DFT results

Q: What does r2SCAN meta-GGA give for LuNiAs (P6<sub>3</sub>/mmc, no. 194)?
A: The incompressibility is 123 GPa.

Task: estimate the r2SCAN meta-GGA result for tetragonal chromium monoboride (spin polarization neglected).
Answer: incompressibility 322 GPa
In experiments on CrB (Cmcm), the bulk modulus is 269 GPa (powder, X-ray diffraction under hydrostatic compression).

Task: estimate the r2SCAN meta-GGA result for Zr<sub>3</sub>Os<sub>3</sub>BeSi<sub>2</sub> (P-62m, no. 189).
Answer: theoretical density 11.03 g/cc, energy above the convex hull of competing phases -53 meV atom⁻¹, atomisation energy per atom 6.91 eV atom⁻¹ and density of states at the Fermi level 0.19 per eV per atom

Q: What does r2SCAN meta-GGA give for VH2 (P63/mmc)?
A: The magnetic moment is 0.00 μB per atom.

Task: estimate the HSEsol result for BaSiTeO<sub>6</sub> (P312, no. 149).
Answer: calculated smallest direct gap 5.77 eV, theoretical density 5.29 g/cc and energy above the convex hull of competing phases -4 meV atom⁻¹

Task: estimate the r2SCAN+U result for TiOF (Pna21).
Answer: V/N 11.4 Å3/atom

Q: What does r2SCAN meta-GGA give for CaHfN<sub>2</sub> (P4/nmm, no. 129)?
A: The ΔE<sub>f</sub> is -1.62 eV atom⁻¹.

Q: What does r2SCAN meta-GGA give for tetragonal RbKTlGa2 (I4/mmm)?
A: The incompressibility is 21 GPa.

Q: What does r2SCAN meta-GGA give for KMnN<sub>2</sub> (Pnma, no. 62)?
A: The current spin polarization along the optimal direction is 0.0 %, the maximum altermagnetic spin splitting is 0.00 eV and the mean altermagnetic spin-splitting energy ⟨ΔE⟩ is 0.000 eV.

Task: estimate the r2SCAN+rVV10 result for iridium(VI) oxide (IrO<sub>3</sub>) (Pnma, no. 62).
Answer: ΔE<sub>f</sub> -0.62 eV atom⁻¹

Q: What does r2SCAN meta-GGA give for RbAuS (Pmma)?
A: The ΔE<sub>f</sub> is -0.85 eV atom⁻¹.

Q: What does r2SCAN meta-GGA give for ScBeP (P6<sub>3</sub>/mmc, no. 194)?
A: The ΔE<sub>f</sub> is -1.02 eV atom⁻¹.

Task: estimate the r2SCAN meta-GGA result for ScNb4B6 (Cmmm).
Answer: V/N 11.0 Å3/atom

Task: estimate the r2SCAN+U result for iron dioxide (FeO<sub>2</sub>) (C2, no. 5).
Answer: maximum atomic magnetic moment μ<sub>max</sub> 3.91 μB, J<sub>s</sub> 0.00 T and E(lowest non-FM order) − E(FM) -85.8 meV per magnetic atom

Q: What does r2SCAN meta-GGA give for LiCoNiSi (F-43m, no. 216) (spin polarization neglected)?
A: The calculated bandgap is 0.00 eV.

Q: What does r2SCAN+rVV10 give for NbMoO<sub>5</sub>Cl (Pm, no. 6)?
A: The exfoliation energy is 12.8 meV/Å² and the electron affinity (EA) of the free-standing layer is 6.34 eV.